Calculated properties

rock-salt ScP
functional: r2SCAN
V/N: 19 Å3/atom
experimental value: volume 18.74 Å³/atom (diffraction)

delafossite AgInO2 in R-3m, -0.5% biaxial strain in the (0001) plane
functional: PBEsol
V/N: 14 Å3/atom
experimental value: unstrained AgInO2 (R-3m): volume 14.63 Å³/atom (diffraction)

BN in P6̄m2
functional: LDA
V/N: 8 Å3/atom
experimental value: BN (F-43m): volume 5.91 Å³/atom (diffraction)

1T-PdTe₂
functional: PBEsol
V/N: 24 Å3/atom
experimental value: volume 23.90 Å³/atom (113 K, diffraction)

cubic perovskite CsCaF3 in Pm-3m, at 2 GPa
functional: LDA
V/N: 17 Å3/atom

ZnTe in F4̄3m
functional: PBEsol
V/N: 28 Å3/atom
experimental value: volume 28.08 Å³/atom (diffraction)

InAlO₃ in R3m, +1.2% biaxial strain parallel to (0001)
functional: PW91
V/N: 12 Å3/atom

CsCl-type AuZn
functional: PBEsol
V/N: 15 Å3/atom
experimental value: volume 15.58 Å³/atom (diffraction)

B2 PdCu, -1% [110] uniaxial strain
functional: MACE-MPA-0 (machine-learned potential)
V/N: 14 Å3/atom
experimental value: unstrained PdCu (Pm-3m): volume 13.34 Å³/atom (diffraction)

cubic Na₂S, +3% biaxial strain parallel to (110)
functional: PW91
V/N: 24 Å3/atom
experimental value: unstrained Na2S (Fm-3m): volume 23.39 Å³/atom (diffraction)

Nb₂ZrC₃ in P3̄m1
functional: PET-MAD-S 1.6 (machine-learned potential)
V/N: 12 Å3/atom

NbWCo₆ in P6̄m2
functional: PBE
V/N: 12 Å3/atom

LaH₃ in Fm3̄m
functional: PET-OMAD-S (machine-learned potential)
V/N: 10 Å3/atom

cubic CdS in F4̄3m, -1.2% biaxial strain parallel to (001)
functional: PBEsol
V/N: 25 Å3/atom
experimental value: unstrained CdS (F-43m): volume 24.81 Å³/atom (diffraction)

WNbC₂ in Imm2
functional: SevenNet-0 (machine-learned potential)
V/N: 11 Å3/atom

CuInTe2 in I-42d
functional: PET-OMAD-S (machine-learned potential)
V/N: 30 Å3/atom
experimental value: volume 29.33 Å³/atom (diffraction)